Simulation summary

As measured, Ge2Ti (Fddd) has a band gap of 0 eV (metallic, no gap).
Task: estimate the SOGGA result for C54 Ge2Ti (Fddd, No. 70).
Answer: calculated bandgap energy 0.00 eV

Task: estimate the DFT (r2SCAN) result for 10H-CSi (P3m1, No. 156) (+1% axial strain along [0001] at fixed cross-section).
Answer: average nearest-neighbor distance ⟨dNN⟩ 1.888 Å, shortest Si–X distance (X in the first shell) 1.887 Å and d_max from Si to its first coordination shell 1.909 Å

Task: estimate the DFT (r2SCAN) result for AsO5Ta (P4/nmm, No. 129).
Answer: static dielectric constant κ 15.0

Experimentally, NbSe2 (4H) has a density of 6.46 g/cm³.
Q: What does rVV10 give for NbSe2 (R-3m, No. 166)?
A: The D_calc is 5.996 g/cm^3, the average nearest-neighbor distance ⟨dNN⟩ is 2.640 Å, the a is 3.512 Å, the cell parameter along the c axis is 19.51 Å and the average nearest-neighbor distance at the 6-coordinate Nb site is 2.640 Å.

Task: estimate the LC-ωPBE result for Ga4InP5 (Imm2, No. 44).
Answer: calculated bandgap energy 6.53 eV

Task: estimate the hybrid DFT (HSE06) result for CaNi2Si (R-3m, No. 166) (remark: doubtful: it includes the strain energy of another functional's geometry).
Answer: ΔHf -0.53 eV atom⁻¹

Q: What does PBEsol+D3(BJ) give for Mg2AgAlTe4 (I-42m)?
A: The electron effective mass is 0.13 m₀.

Q: What does DFT-PBEsol give for Ge5Pb4Si (Cm, No. 8) (remark: without LO-TO splitting)?
A: The maximum zone-center phonon frequency (no LO-TO splitting) is 346 cm⁻¹.

Q: What does optB88-vdW give for Ag2Al (I4/mmm, No. 139)?
A: The minimum optical phonon frequency ω_min at the Γ point (imaginary modes negative) is 113.1 cm⁻¹.

Q: What does DFT-PBEsol give for PdV5 (P4/mmm, No. 123) (in the Ti5Pd lattice) (remark: without LO-TO splitting)?
A: The maximum zone-center phonon frequency (no LO-TO splitting) is 254 cm⁻¹.

Task: estimate the PET-MAD-S 1.6 (machine-learned potential) result for MgCd4Se3Te2 (R3m).
Answer: C44 13.49 GPa, Poisson's ratio (Hill) 0.339, polycrystalline P-wave velocity 3.487 km/s, shear sound speed (polycrystalline) 1.719 km/s and Debye temperature from elastic constants 183.2 K

Task: estimate the HSE03 result for NbNi5 (Cmmm, No. 65).
Answer: calculated bandgap energy 0.00 eV

As measured, SeZn (F-43m) has a volume of 22.76 Å³/atom (diffraction).
Q: What does PET-OMAD-S (machine-learned potential) give for SeZn (P6_3/mmc, No. 194)?
A: The V/N is 18.5 Å3/atom.

Task: estimate the DFT (r2SCAN) result for CaCdGe (P4/nmm, No. 129) (in the CaMgGe lattice).
Answer: minimum optical phonon frequency ω_min at the Γ point (imaginary modes negative) 81.89 cm⁻¹

Q: What does DFT (r2SCAN) give for TiPdAu (I4mm) (-0.5% biaxial strain in the (110) plane)?
A: The a is 3.351 Å, the cell parameter along the c axis is 8.469 Å, the D_calc is 12.26 g/cm^3, the average nearest-neighbor distance ⟨dNN⟩ is 2.710 Å, the shortest Ti–X distance (X in the first shell) is 2.700 Å and the d_max from Ti to its first coordination shell is 2.923 Å.

Task: estimate the DFT-PBEsol result for BeMn3Ta2 (R-3m, No. 166).
Answer: V/N 12.3 Å3/atom

Q: What does r2SCAN+D3(BJ) give for CdThF6 (Fm-3m)?
A: The average high-frequency dielectric constant is 1.973, the isotropically averaged refractive index n(λ → ∞) is 1.405 and the birefringence (ne − no) is 0.000.

Q: What does DFT (r2SCAN) give for Ge4Mg3Sr5 (P-43m, No. 215)?
A: The polycrystalline shear modulus in the Voigt-Reuss-Hill approximation is 11.87 GPa, the Hill-averaged Young's modulus is 32.00 GPa, the Γ-point frequency of the computational cell's topmost phonon branch is 210.6 cm⁻¹, the Mg2Ge–Sr2Ge mixing energy (Fm-3m endmembers as reference) is 48.56 meV/atom, the Poisson's ratio (Hill) is 0.348 and the polycrystalline P-wave velocity is 3.781 km/s.

Q: What does PET-OMAD-S (machine-learned potential) give for BaCdMg (P-6m2, No. 187) (remark: without LO-TO splitting)?
A: The maximum zone-center phonon frequency (no LO-TO splitting) is 177 cm⁻¹.

Q: What does DFT (r2SCAN) give for Br6Cu2Te (R-3, No. 148) (+2.4% [1-100] uniaxial strain)?
A: The calculated direct band gap is 1.539 eV.

Task: estimate the hybrid DFT (HSE06) result for Ag2CdGeS3Se (Cm, No. 8).
Answer: ΔHf -0.43 eV atom⁻¹

Task: estimate the HLE16 result for AlH5Rb2 (P4/mmm, No. 123).
Answer: electron effective mass 0.56 m₀

Task: estimate the DFT (r2SCAN) result for Au2GaMn (Fm-3m, No. 225) (-1.2% [110] uniaxial strain).
Answer: D_calc 13.13 g/cm^3, average nearest-neighbor distance ⟨dNN⟩ 2.765 Å, shortest Au–X distance (X in the first shell) 2.764 Å, d_max from Au to its first coordination shell 2.781 Å and ⟨ε⊥⟩ 0.527 %

Q: What does r2SCAN+D3(BJ) give for AsCu4 (I4/m, No. 87) (+1.2% [110] uniaxial strain)?
A: The V/N is 12.2 Å3/atom.

Task: estimate the rVV10 result for BiRbSTe (R3m, No. 160).
Answer: calculated bandgap energy 1.36 eV

Experiment gives HfO2 (monoclinic, P21/c) a smallest direct gap of 5.61 eV (powder, 300 K, diffuse reflectance).
Task: estimate the TPSSh result for HfO2 (C2/m, No. 12).
Answer: calculated direct band gap 6.015 eV

Q: What does DFT (r2SCAN) give for GeIr3La2 (R-3m, No. 166)?
A: The ΔHf is -0.79 eV atom⁻¹.

Task: estimate the DFT-PBEsol result for T′-La2CuO4 (I4/mmm) (-2.25% biaxial strain in the (100) plane, other dimensions held).
Answer: minimum optical phonon frequency ω_min at the Γ point (imaginary modes negative) 128.6 cm⁻¹

Task: estimate the HISS result for I2Mg (I-42d, No. 122).
Answer: calculated direct band gap 5.108 eV

Task: estimate the hybrid DFT (HSE06) result for MoV2W (Fm-3m, No. 225) (at 1.5 GPa) (remark: without LO-TO splitting).
Answer: maximum zone-center phonon frequency (no LO-TO splitting) 304 cm⁻¹

Task: estimate the r2SCAN+D4 result for AsGa2Sb (Cm, No. 8) (+3% axial strain along [100] at fixed cross-section).
Answer: elastic strain energy 8.945 meV/atom and uniaxial stress (+ tensile, − compressive) 3.672 GPa

Task: estimate the SevenNet-l3i5 (machine-learned potential) result for BaMgTe2 (Cmcm, No. 63).
Answer: minimum optical phonon frequency ω_min at the Γ point (imaginary modes negative) -37.47 cm⁻¹